DFT results

compound, symmetry, case, lab value, method, calculated band gap [eV]
monoclinic Hg3S4Tl2, C2/c, -, optical gap 2.05 eV (at an unstated temperature), "r²SCAN, corrected for spin-orbit coupling", 1.88
orthorhombic cesium thiocyanate, Pnma, -, -, r²SCAN+D4, 4.74
La2Zr2O7, Fd-3m, -, -, r²SCAN0, 6.80
pyrite-type MnTe2, Pa-3, -, -, PBEsol, 0.00
monoclinic BiCsGeS4, P21/c, -, BiCsGeS4 (monoclinic): band gap 2.28 eV, revPBE, 2.34
triclinic Au2K2S4Sn, P-1, -, band gap 2.75 eV (triclinic), HSE06+D3, 2.74
orthorhombic dicalcium germanide, Pnma, based on the r2SCAN crystal structure, -, HISS, 0.89
half-Heusler HfPdSn, F-43m, -, -, vdW-DF3-opt2, 0.39
monoclinic phosphorus pentaselenide, P21/c, -, -, PBE0, 3.13
CdFe2O4 spinel ferrite, -, r2SCAN+U relaxed structure, band gap 2.3 eV (n-type), G0W0 from r²SCAN with spin-orbit coupling, 2.83
hexagonal Ba4Cl2Ge3S9, P63, structure from r2SCAN with the rVV10 vdW correction, band gap 2.91 eV (hexagonal), HSE06, 3.78
chalcopyrite zinc germanium phosphide, I-42d, based on the r2SCAN crystal structure, band gap 2.2 eV, HISS, 2.18
orthorhombic palladium disulfide, Pbca, structure from r2SCAN with the rVV10 vdW correction, "band gap 0.8 eV (powder, upper end of quoted experimental range 0.7-0.8 eV)", HISS, 1.39
monoclinic MoO2, P21/c, -, -, HSE06, 0.33
pyrochlore KO6Os2, -, -, "band gap 0 eV (β-pyrochlore, a metal, no gap)", PBE0, 0.00
CsYTe3O8, R-3, -, -, r²SCANh, 4.60